[SevenNet-0 (machine-learned potential)] MgZnGe2O6 (space group R3): bulk modulus K = 164 GPa
[PBEsol] KSrCO3F (space group No. 187), +1.5% uniaxial strain along [0001], other dimensions held: CBM effective mass = 0.61 m₀
[PET-OMat-S (machine-learned potential)] NaNbO3 (space group No. 38), -1% uniaxial strain along [010]: mean atomic volume = 13 Å3/atom [measured: unstrained NaNbO3 (Pbcm): volume 11.88 Å³/atom (diffraction)]
[PBEsol] PbSrHf2O6 (space group P4/mmm): wavenumber of the lowest-lying optical phonon at the Brillouin zone centre (negative if imaginary) = -90.68 cm-1